Simulation summary

PBEsol gives K2AlH5 [P4/mmm, #123] an effective mass of electrons of 0.47 m₀.
rev-vdW-DF2 gives Ce2GeCl2 [P-3m1, #164] (at 2 gigapascals) a net magnetization of 0.4 μB/atom.
r2SCAN gives Nb3AlN [Cmcm, #63] a bulk modulus B of 209 GPa.
PBEsol predicts that HfNbCrN3 [C2, #5] has a cell volume per atom of 10 Å³/atom.
PBEsol gives TiNi7 [P-6m2, #187] a computed band gap of 0.0 eV.
r2SCAN gives MnC18N5H16O4 [P-1] (+4.5% uniaxial strain along [001], other dimensions held) a largest single-site spin moment (m_max) of 3.643 Bohr magnetons.
rev-vdW-DF2 predicts that ZrV2Se4Te2 [P3m1, #156] (↑↓↑↓ spin stacking of (10-10) planes) has a net magnetization of 0.0 μB/atom.
PBEsol+SOC gives PrSCl [P4/nmm] (+2.4% shear strain between [110] and [001]) a net magnetization of 0.7 μB/atom.
PBEsol gives YSn3 [I4/mmm] a DOS within ~0.4 eV of EF of 0.468 states/eV per atom.
r²SCAN+D3(BJ) gives C4N5S3 [P-1] (at 4.5 GPa) a cell volume per atom of 12 Å³/atom. In experiments on C4N5S3 (P-1) at ambient pressure, the volume is 13.91 Å³/atom (293 K, diffraction).
PBEsol gives Sc5SeS4 [Immm, #71] (uniaxially strained by -1% along [100]) a cell volume per atom of 18 Å³/atom.
PBEsol gives UAsTe [P4/nmm, #129] a ρ_calc of 10.21 g cm⁻³, an avg. NN distance rNN of 2.968 Å, a cell parameter a of 4.075 Å, a lattice parameter c of 8.632 Å and a ⟨d⟩ from the Te site to its 5 NNs of 3.115 Å. In the lab, it shows a = 4.167, c = 8.764 Å (diffraction). In the lab, UAsTe (UGeTe type, I4/mmm) shows a density of 9.836 g/cm³ (X-ray diffraction).
HSE06 gives InGa2AlSb4 [Aem2, #39] a threshold energy for strong absorption (10 per micrometer) of 1.931 eV, a reflectivity R(λ = 589 nm) of 40.94 %, an index of refraction n for 589 nm light of 4.440, an extinction coefficient k at 589 nm of 0.692, an index of refraction n for 193 nm light of 0.913 and an extinction coefficient k at 193 nm of 2.540.
WC gives MnGaGe [P4/nmm, #129] (+3.6% isotropic strain within the (001) plane) a net magnetization of 0.5 μB/atom. Experiment gives unstrained MnGaGe (P4/nmm) a net moment of 0.553 μB/atom (at 4.2 K, from the saturation magnetisation).
PBEsol gives ZrCo3 [Pm-3m, #221] a θD from elastic constants of 421.9 K.
r²SCAN+D3(BJ) predicts that NbMoSe4 [P-3m1, #164] (uniaxially strained by +0.75% along [11-20]) has a DOS within ~0.4 eV of EF of 0.381 states/eV per atom, an energy difference ΔE with respect to the unstrained lattice of 0.547 meV/atom and a σ_uniaxial (tensile > 0) of 1.129 GPa.
rSCAN predicts that Ta2N [P-31m] (+0.75% biaxial strain in the (0001) plane) has a DOS within ~0.2 eV of EF of 0.328 states/eV per atom.
r²SCAN+D3(BJ) gives C20H8S2 [P21/c, #14] (at 4 gigapascals) a cell volume per atom of 9 Å³/atom. When C20H8S2 (P21/c) at ambient pressure is measured, the volume is 10.75 Å³/atom (173 K, diffraction).
rev-vdW-DF2 gives MoNbS4 [P-6m2] a formation energy per atom of -1.1 eV/atom.
PET-MAD-S 1.6 (machine-learned potential) gives Al4BPAs4 [Imm2] a θD from elastic constants of 450.9 K.
r2SCAN predicts that cubic barium titanate [Pm-3m, #221] has a computed band gap of 2.2 eV. In the lab, it shows a band gap of 3.41 eV (thermal gap from high-temperature equilibrium conductivity (above 600 C), conductivity minimum vs PO2).
r²SCAN+SOC predicts that MoAu4 [I4/mmm, #139] has a computed band gap of 0.0 eV.
r²SCAN+SOC gives HfFeIr2 [P4/mmm, #123] a net magnetization of 0.7 μB/atom.
optPBE-vdW predicts that CaTl2As2 [P63/mmc, #194] has a DOS within ~0.2 eV of EF of 0.141 states/eV per atom.
HSE06+D3(BJ) predicts that C18H10Cl2O2Se2 [P-1] (remark: doubtful: it includes the strain energy of another functional's geometry) has a formation energy per atom of -0.1 eV/atom.
PBEsol gives Rh3Al [Pmmn] a cell volume per atom of 14 Å³/atom.
r²SCAN+D3(BJ) predicts that COS [R3m] (-1% biaxial strain in the (10-10) plane) has an energy difference ΔE with respect to the unstrained lattice of 0.278 meV/atom and a mean in-plane stress (negative in compression) of -0.223 GPa.
r2SCAN predicts that Sc2S3 (scandium(III) sulfide) [Fddd, #70] (uniaxially strained by +1.6% along [001]) has a directionally averaged hole effective mass (harmonic mean) of 0.527 m₀, an energy difference ΔE with respect to the unstrained lattice of 1.885 meV/atom and a σ_uniaxial (tensile > 0) of 1.748 GPa.
HSE06 gives CsHgNO3Cl2 [P63/mmc, #194] (-0.5% isotropic strain within the (10-10) plane) a computed band gap of 4.7 eV. In experiments on unstrained CsHgNO3Cl2 (P63/mmc), the band gap is 3.1 eV.
MGGAC predicts that Au2InGaS4 [P2221, #17] has a directionally averaged hole effective mass (harmonic mean) of 0.285 m₀.
MACE-MPA-0 (machine-learned potential) predicts that Fe3Pt2Ni [C2/m, #12] (at 9 gigapascals) has a cell volume per atom of 13 Å³/atom.
HSE06 predicts that PbHgS2 [P4/mmm, #123] has a DOS within ~0.2 eV of EF of 0.156 states/eV per atom and a mean carrier speed at the Fermi energy of 8.542 10⁵ m/s.